Computed values

| compound | space group | system | method | remark | result | experimental value |
|---|---|---|---|---|---|---|
| YCd4SbO4 | P4/mmm | - | DFT-PBE | - | crystallographic density Dx 6.513 g/cc; nearest-neighbor distance averaged over all atoms 2.341 Å; a 4.745 Å; unit-cell edge length c 8.203 Å; average nearest-neighbor distance at the 8-coordinate Sb site 2.983 Å | - |
| rhombohedral Sc2Se2Te | R3m, No. 160 | - | MS2 | - | hole effective mass mh* harmonically averaged over directions 0.470 mₑ | - |
| orthorhombic HCoO2 | Cmcm, No. 63 | - | DFT-PBEsol | - | ΔEf -1.1 eV/atom | - |
| cubic Au3Mg | Pm-3m, No. 221 | - | PET-OMat-S (machine-learned potential) | - | longitudinal wave velocity of the polycrystalline aggregate 3.089 km/s; transverse acoustic velocity vT in polycrystalline form 1.168 km/s; elastic Debye temperature θD 151.1 K | - |
| monoclinic TiTaGe2Si2 | C2, No. 5 | - | DFT (r2SCAN) | - | DOS within ~0.2 eV of EF 0.267 states/eV per atom | - |
| PtNiSi2 | Pmn21 | +0.8% biaxial strain in the (100) plane | SevenNet-l3i5 (machine-learned potential) | - | mean atomic volume 14 A^3/atom | - |
| tetragonal ordered TlInI0.5Cl0.5Br | P4mm, No. 99 | - | LAK | doubtful | effective mass of electrons 0.23 mₑ | - |
| zinc-blende silicon carbide | - | - | DFT-PBEsol | - | GH 185.3 GPa; Young's modulus (Voigt–Reuss–Hill average) 434.9 GPa; second-order elastic constant C11 388.9 GPa; second-order elastic constant C12 138.4 GPa; second-order elastic constant C44 241.0 GPa | shear modulus 192 GPa (zinc blende (3C, beta), quoted earlier experiment), Young's modulus 470 GPa (sphalerite), C11 390 GPa (cubic), C12 142 GPa (cubic), C44 236 GPa |
| monoclinic PbGe3Se4 | Pm, No. 6 | +1.5% (001) biaxial strain | B3LYP | - | calculated band gap Eg 1.8 eV | - |
| rutile GeO2 | P42/mnm | - | GW (G₀W₀@PBE) | - | calculated band gap Eg 3.3 eV | band gap 4.68 eV (rutile) |
| rhombohedral TiCr3O6 | R3, No. 146 | - | DFT-PBEsol | - | a 4.885 Å; unit-cell edge length c 13.82 Å; crystallographic density Dx 5.230 g/cc; nearest-neighbor distance averaged over all atoms 1.948 Å | - |
| cubic CsPbF3 | Pm-3m | +1% uniaxial strain along [001] | CHGNet 0.3.0+D3(BJ) (machine-learned potential) | - | E_strained − E_unstrained 0.525 meV/atom; uniaxial normal stress (compression negative) 0.711 GPa | - |
| orthorhombic zinc orthostannate | Pbam, No. 55 | +1% (001) biaxial strain | DFT-PBEsol | - | effective mass of electrons 0.16 mₑ | unstrained Zn2SnO4 (Fd-3m): electron mass 0.23 m_e |
| tetragonal Mg3MnTe4 | P-4m2, No. 115 | - | DFT-PBE | - | mean atomic volume 34 A^3/atom | - |
| hexagonal ordered Si0.5Ge0.5 | P63mc, No. 186 | -4.5% (11-20) biaxial strain | Tersoff (force field) | without LO-TO splitting | highest-frequency Γ mode without LO–TO splitting 558 cm⁻¹ | Si0.5Ge0.5 (diamond-type random alloy, Fd-3m): highest zone-centre phonon 490 cm⁻¹ (film, 300 K, Raman scattering) |
| tetragonal Ge2CO2 | I-4m2, No. 119 | - | revPBE+D3(BJ) | - | effective mass of electrons 0.28 mₑ | - |
| tetragonal MgTi11Si8 | P4/m, No. 83 | -1.6% (001) biaxial strain | WC | - | calculated band gap Eg 0.0 eV | - |
| tetragonal CoPtAl2 | P4/mmm, No. 123 | - | DFT-PBEsol | - | ΔEf -0.8 eV/atom | - |
| monoclinic ordered Ba0.5Ca0.5Si2 | P2/m, No. 10 | - | WC | - | ΔEf -0.5 eV/atom | - |
| tetragonal Cu2CrSnS4 | I-42m, No. 121 | - | DFT-PBE | - | mean atomic volume 21 A^3/atom | - |
| Bi2Sb4Te9 | P-3m1 | -4.5% biaxial strain in the (0001) plane, other dimensions held | PBE+D3(BJ) | - | E_strained − E_unstrained 43.69 meV/atom; mean in-plane normal stress in the tension-positive convention -4.937 GPa | - |
| monoclinic ordered Sn0.125Ge0.875 | Cm, No. 8 | - | DFT-PBE | - | mean atomic volume 26 A^3/atom | - |
| cubic ordered InSb0.25As0.75 | P-43m, No. 215 | +3% biaxial (001) strain at constant perpendicular cell length | MACE-MPA-0 (machine-learned potential) | without LO-TO splitting | highest-frequency Γ mode without LO–TO splitting 181 cm⁻¹ | - |
| ordered HfS0.5Se1.5 | - | two-dimensional crystal, +6% in-plane biaxial strain | SCAN | - | EA 4.9 eV | - |